DFT results

When PbZnSSe (Pmm2, No. 25) is calculated with PBE, the volume per atom is 26.6 Å3/atom.
When HgLa₂GeO₆ (P4/mmm) is calculated with PBEsol, the volume per atom is 13.6 Å3/atom.
We ran GFN1-xTB (tight binding) on Ga3AlN4 (Pm) (-1.2% uniaxial strain along [010]) and found that its volume per atom is 12.7 Å3/atom.
When cubic perovskite BaZrO<sub>3</sub> (+1% (110) biaxial strain) is calculated with PBE, the volume per atom is 15.5 Å3/atom. Experimentally, unstrained BaZrO3 (Pm-3m) has a volume of 14.73 Å³/atom (diffraction).
We ran PBEsol on SnPbSeTe (Cm) and found that its volume per atom is 29.6 Å3/atom.
We ran PET-OMAD-S+D3(BJ) (machine-learned potential) on In2SeS (P3m1) and found that its volume per atom is 25.9 Å3/atom.
We ran rigid-ion Morse (force field) on SnSi<sub>2</sub>O<sub>6</sub> (C2, No. 5) (+1.2% (010) biaxial strain) and found that its volume per atom is 15.2 Å3/atom.
When wurtzite AlN is calculated with RPBE, the volume per atom is 10.7 Å3/atom. Experimentally, it has a volume of 10.43 Å³/atom (diffraction).
When rhombohedral Sb (R-3m) is calculated with PBE, the volume per atom is 31.8 Å3/atom. As measured, it has a volume of 29.96 Å³/atom (4 K, diffraction).
When GaIn<sub>5</sub>P<sub>3</sub>As<sub>3</sub> (P3m1, No. 156) is calculated with r2SCAN, the volume per atom is 26.1 Å3/atom.
We ran SevenNet-l3i5 (machine-learned potential) on PbZrO<sub>2</sub>Se (P4/mmm, No. 123) and found that its volume per atom is 19.5 Å3/atom.
When cubic ZrO<sub>2</sub> is calculated with MACE-MPA-0 (machine-learned potential), the volume per atom is 11.4 Å3/atom. When it is measured, the volume is 11.34 Å³/atom (diffraction).
When TiNbCo<sub>4</sub>Al<sub>2</sub> (P-4m2, No. 115) (-1% (001) biaxial strain) is calculated with PBE, the volume per atom is 12.8 Å3/atom.
We ran LDA on InAlN2 (P3m1) and found that its volume per atom is 12.7 Å3/atom.
When PbSrHf<sub>2</sub>O<sub>6</sub> (P4/mmm, No. 123) (at 12 GPa) is calculated with SevenNet-l3i5 (machine-learned potential), the volume per atom is 13.4 Å3/atom.
We ran PET-OMat-S (machine-learned potential) on NbTi3Si4 (Pmmm) and found that its volume per atom is 15.1 Å3/atom.